Calculated properties

1. Ru₂Si (Pnma), (100) plane strained biaxially by -1%: GGA-PBEsol volume 12.7 Å³/atom
2. InCu₇O₄ (C2/m): GGA-PBEsol lowest optical phonon at the zone centre (negative if imaginary) 33.08 cm⁻¹
3. AlBN₂ (P3m1), at p = 10 GPa: r²SCAN hole mass (harmonic mean over directions) 0.900 m_e
4. galena (lead sulfide): r2SCAN+rVV10 longitudinal speed of sound in a polycrystal 3.721 km/s, transverse speed of sound in a polycrystal 2.091 km/s, elastic Debye temperature 233.0 K [measured: longitudinal speed of sound 3450 m/s (300 K, ultrasonic pulse-echo), transverse speed of sound 1840 m/s, or 1.84 km/s (cubic, 298 K), Debye temperature 225 K (cubic NaCl, calorimetric, three-dimensional Debye fit, 50 K to room temperature)]
5. Li2NbBiO6 (R-3), -1% biaxial strain in the (11-20) plane: HSE06@PBE calculated band gap 3.11 eV
6. ordered Ta₁.₅Nb₀.₅O₅ (Pm), (001) plane strained biaxially by -1.2%: GGA-PBEsol hole mass (harmonic mean over directions) 1.955 m_e, energy relative to the unstrained cell 3.989 meV/atom, mean in-plane stress, positive in tension -3.302 GPa
7. A-type yttrium oxide (P-3m1): SevenNet-0 (machine-learned potential) volume 13.9 Å³/atom [measured: Y2O3 (Ia-3): volume 14.91 Å³/atom (diffraction)]
8. TaSbO₅ (I4mm): LDA (remark: doubtful) hole mass (harmonic mean over directions) 1.464 m_e
9. InB3N4 (Imm2): r2SCAN+rVV10 calculated band gap 0.43 eV
10. α-germanium telluride, at p = 1.5 GPa: WC calculated smallest direct gap 0.658 eV
11. IrSbS (Pca21): PET-OMat-S+D3(BJ) (machine-learned potential) formation energy -0.60 eV/atom
12. Ba₂SrTi₃O₉ (Amm2), (001) plane strained biaxially by -0.5%: GGA-PBEsol lattice constant a 3.915 Å, lattice constant b 5.579 Å, lattice constant c 16.89 Å, density 5.849 g/cm³, mean distance to the nearest neighbour 2.067 Å, shortest distance from O to its first shell of neighbours 1.873 Å
13. Ta₂NbAl₉ (Fmmm), +1.6% uniaxial deformation along [001]: GGA-PBE lattice constant a 5.448 Å, lattice constant b 8.569 Å, lattice constant c 16.63 Å, density 5.968 g/cm³, mean distance to the nearest neighbour 2.724 Å, shortest distance from Ta to its first shell of neighbours 2.724 Å
14. Al₃BN₂As₂ (Pmm2): SevenNet-0 (machine-learned potential) (remark: doubtful: it relaxed to a cell whose proportions differ from the given one's by over 8%; without LO-TO splitting) highest zone-center phonon 779 cm-1
15. lonsdaleite silicon, +0.8% uniaxial deformation along [0001]: GGA-PBEsol hole mass (harmonic mean over directions) 0.262 m_e, energy relative to the unstrained cell 0.784 meV/atom, uniaxial stress, positive in tension 1.574 GPa [measured: unstrained Si (phase not stated): hole mass 0.16 m_e (smallest effective mass)]
16. Li₂TaAsO₆ (R3): GGA-PBE volume 10.8 Å³/atom